Calculated properties

1. orthorhombic ThReB<sub>4</sub> in Cmmm, (001) in-plane biaxial strain of +1%: r²SCAN calculated band gap 0.00 eV
2. monoclinic Pb<sub>3</sub>CdSe<sub>4</sub> in C2/m, (100) in-plane biaxial strain of +3%, no out-of-plane cell relaxation: GGA-PBE strain-induced change in total energy 15.97 meV per atom, mean biaxial stress (tension positive) 2.732 GPa
3. trigonal TiTaNbC<sub>3</sub> in P3m1, (10-10) in-plane biaxial strain of +2.25%: LDA average volume per atom 10.8 Å³/atom
4. θ-CuGa2 in P4/mmm, +3% biaxial strain in the (001) plane: LDA average volume per atom 15.3 Å³/atom; vs expt.: unstrained CuGa2 (P4/mmm): volume = 15.59 Å³/atom (diffraction)
5. cubic Cs<sub>3</sub>Sb in Fm-3m, pressurized to 2 GPa: PBE+D3 lowest Γ-point phonon frequency excluding acoustic modes (imaginary reported as negative) 57.31 cm⁻¹
6. rhombohedral LaBiAl<sub>2</sub>O<sub>6</sub> in R32, sheared by +2.25% between the [1-100] and [0001] axes: GGA-PBEsol (remark: doubtful: the cells may differ in a second way, such as a distortion that only some of them made, so their differences needn't come from the stated change) CBM effective mass 0.35 mₑ
7. orthorhombic Ta<sub>2</sub>Nb<sub>3</sub>C<sub>5</sub> in Immm, ε_[100] = +1.5%, uniaxial: revPBE DOS within ~0.2 eV of E<sub>F</sub> 0.361 states/eV per atom, strain-induced change in total energy 3.947 meV per atom, uniaxial stress σ (positive in tension) 7.041 GPa
8. orthorhombic AuCuAl<sub>4</sub> in Cccm: PET-OMat-S (machine-learned potential) average volume per atom 16.3 Å³/atom
9. monoclinic Nb<sub>4</sub>AsP<sub>3</sub> in C2, (001) in-plane biaxial strain of +0.8%: BLYP DOS within ~0.2 eV of E<sub>F</sub> 0.204 states/eV per atom, strain-induced change in total energy 2.383 meV per atom, mean biaxial stress (tension positive) 2.666 GPa
10. trigonal MgZn<sub>2</sub>O<sub>3</sub> in P3m1: r²SCAN length of lattice vector a 3.253 Å, c-axis length 15.52 Å, D<sub>calc</sub> 4.742 g/cm³, mean nearest-neighbour distance 1.972 Å, shortest Mg–X distance (X in the first shell) 1.960 Å, maximum first-shell bond length around magnesium 1.978 Å
11. rhombohedral Al<sub>3</sub>NO<sub>3</sub> in R-3m, ε_[0001] = +2%, uniaxial: GGA-PBEsol low-frequency dielectric constant 10.8
12. rocksalt TiN, ε_[001] = +1%, uniaxial: GGA-PBE calculated band gap 0.00 eV; vs expt.: unstrained TiN (rock-salt (B1), Fm-3m): band gap = 0 eV (a metal, no gap)